{"compound": "TiPtSi2", "space_group": "Pmma", "method": "PBE", "cell volume per atom [Å^3/atom]": 15}
{"compound": "Ag2CuSn", "space_group": "Pm", "method": "revPBE+D3(BJ)", "computed Eg [eV]": 0.0}
{"compound": "B2NP", "space_group": "R3m", "method": "PET-OMat-S (machine-learned potential)", "remark": "without LO-TO splitting", "highest Γ-point phonon frequency [cm⁻¹]": 986}
{"compound": "FeTe (iron monotelluride)", "space_group": "Cmme", "system": "under biaxial strain of +1.2% in the (001) plane", "method": "rev-vdW-DF2", "cell volume per atom [Å^3/atom]": 22, "measured": "unstrained FeTe (P63/mmc): volume = 17.67 Å³/atom (diffraction)"}
{"compound": "Hf2CoNi3Si4", "space_group": "C222", "method": "rSCAN", "electronic DOS in a window of about ±0.2 eV centered on the Fermi energy [states/eV per atom]": 0.411, "spin polarisation near the Fermi level [%]": 7.09, "largest single-site spin moment (m_max) [μB]": 1.098}
{"compound": "hexagonal K3Bi", "space_group": "P63/mmc", "system": "on the lattice of K3Sb", "method": "HSE06", "computed Eg [eV]": 0.6}
{"compound": "NiCl2 (nickel dichloride)", "space_group": "P-3m1", "system": "external pressure of 3 GPa", "method": "LDA", "cell volume per atom [Å^3/atom]": 17, "measured": "NiCl2 (R-3m) at ambient pressure: volume = 20.31 Å³/atom (diffraction)"}
{"compound": "Ag2AuSn", "space_group": "P3m1", "system": "external pressure of 8 GPa", "method": "optB88-vdW", "cell volume per atom [Å^3/atom]": 19}
{"compound": "Li2AuSn", "space_group": "F-43m", "method": "PET-MAD-S 1.6 (machine-learned potential)", "remark": "without LO-TO splitting", "highest Γ-point phonon frequency [cm⁻¹]": 342}
{"compound": "SnS", "system": "sheet", "method": "r2SCAN", "E_vac − E_VBM [eV]": 4.8}
{"compound": "Ge2Si", "space_group": "Pmn21", "system": "-3% [001] uniaxial strain", "method": "Tersoff (force field)", "cell volume per atom [Å^3/atom]": 21}
{"compound": "B2 AuZn", "method": "PBEsol", "electronic DOS in a window of about ±0.2 eV centered on the Fermi energy [states/eV per atom]": 0.233, "average vF [10⁵ m/s]": 15.22, "polycrystalline shear modulus in the Voigt-Reuss-Hill approximation [GPa]": 24.02, "Hill-averaged Young's modulus [GPa]": 68.24, "elastic stiffness coefficient c11 [GPa]": 149.7, "elastic stiffness coefficient c12 [GPa]": 139.4, "measured": "C11 = 147.4 GPa (single crystal, experiment), C12 = 133.9 GPa (single crystal, experiment)"}
{"compound": "CuSn3", "space_group": "Pm-3m", "method": "PET-OMat-S (machine-learned potential)", "enthalpy of formation [eV per atom]": 0.2}
{"compound": "Ba2GeO4", "space_group": "Pnma", "system": "at 6 GPa", "method": "r2SCAN+D3(BJ)", "computed Eg [eV]": 5.4}
{"compound": "cinnabar-type mercury oxide", "method": "r2SCAN+D3(BJ)", "total energy with respect to the Pnma structure [meV/atom]": 2.65}
{"compound": "TiAlNb5Ru7", "space_group": "Amm2", "system": "+2% [010] uniaxial strain", "method": "PBE", "strain energy [meV/atom]": 4.424, "uniaxial stress (tension positive) [GPa]": 4.227}